Formula & Space group & Case & expt. & Method & Remark & Result \\
\hline
Pd2PtCu5 & Cmmm & - & - & EAM (force field) & - & lowest optical phonon at the zone centre (negative if imaginary) 67.01 cm⁻¹ \\
2H-TaS2 & P63/mmc & - & - & LDA & doubtful: it includes the strain energy of another functional's geometry & energy relative to the P-6m2 structure 3.80 meV/atom \\
Hf$_4$MnCu & #123 & - & - & PBEsol & - & magnetic moment 0.05 μB per atom \\
C$_6$H$_4$N$_2$O & #14 & - & - & mTASK & doubtful & hole mass (harmonic mean over directions) 4.306 m_e \\
EuI2 & Pnma & - & - & PBEsol+SOC & - & largest spin moment on one atom 6.655 μB; largest orbital moment on one atom, in size 0.037 μB \\
α′-Ag$_3$In & #221 & +1.2% [110] uniaxial strain & - & HSE06 & - & density of states within about 0.2 eV of the Fermi level 0.243 states/eV per atom; mean Fermi velocity 14.71 10⁵ m/s \\
Ti$_3$PtS$_8$ & #166 & +4.5% isotropic strain within the (0001) plane & - & PET-OMat-S+D3(BJ) (machine-learned potential) & - & volume 19.8 Å³ per atom \\
C2GeSi & R3m & at 2 GPa & - & rev-vdW-DF2 & - & density of states within about 0.2 eV of the Fermi level 0.246 states/eV per atom \\
In2Pb & Fm-3m & - & - & PBEsol & doubtful & density of states within about 0.2 eV of the Fermi level 0.271 states/eV per atom \\
Zr$_2$Ti$_2$IrCu & #123 & - & - & r²SCAN+SOC & - & volume 17.3 Å³ per atom \\
Ag$_2$Fe$_3$Ge & #166 & - & - & PBEsol & not the ground state & density 9.234 g/cm³; mean distance to the nearest neighbour 2.560 Å; lattice constant a 4.920 Å; lattice constant c 11.73 Å; mean distance from the Ag site to its 16 nearest neighbours 2.891 Å \\
Cu$_3$AgNb$_4$O$_{12}$ & #1 & 2.5 GPa & - & r2SCAN & - & longest distance from O to its first shell of neighbours 2.231 Å; change in volume -1.343 % \\
Ba$_2$Cu$_2$MnO$_2$Se$_2$ & #139 & - & - & MS1 & doubtful: it includes the strain energy of another functional's geometry & formation energy -1.49 eV per atom \\
perovskite MnTiO$_3$ & - & - & MnTiO3 (R-3): formation enthalpy -1359 kJ/mol (298 K, Kubaschewski's thermochemical tables) & r2SCAN & not the ground state & formation energy -2.82 eV per atom \\
C$_4$H$_{12}$F$_4$O$_2$S$_2$Pb$_2$ & #2 & 4.5 GPa & - & r²SCAN+rVV10+SOC & - & electron effective mass 1.95 electron masses \\
Pt$_6$AgAu & #123 & -3% isotropic strain within the (001) plane & - & r2SCAN & - & lattice constant a 3.867 Å; lattice constant c 8.266 Å; density 19.82 g/cm³; mean distance to the nearest neighbour 2.734 Å; shortest distance from Pt to its first shell of neighbours 2.734 Å; longest distance from Pt to its first shell of neighbours 2.841 Å \\